CuTe4Ti2 (C2/m, no. 12) | PET-OMat-S (machine-learned potential) | atomic volume: 24.2 A^3/atom
Al2B2P3Sb (Cm, no. 8) | HSE06 | atomic volume: 17.4 A^3/atom
CoGeV (F-43m, no. 216) | PET-OMat-S (machine-learned potential) | atomic volume: 14.0 A^3/atom
double perovskite Ca2MnO6W | PET-OMat-S (machine-learned potential) | atomic volume: 12.6 A^3/atom
AuBaBi (P63/mmc, no. 194) | PBEsol | atomic volume: 31.9 A^3/atom; vs experiment: volume = 31.84 Å³/atom (diffraction)
CeFTe (P63/mmc, no. 194) | SevenNet-l3i5 (machine-learned potential) | atomic volume: 22.7 A^3/atom
InGa5P2As4 (P3m1) | MACE-MPA-0 (machine-learned potential) | atomic volume: 23.7 A^3/atom
Co2GeSi (P21, no. 4) | PBEsol | atomic volume: 11.2 A^3/atom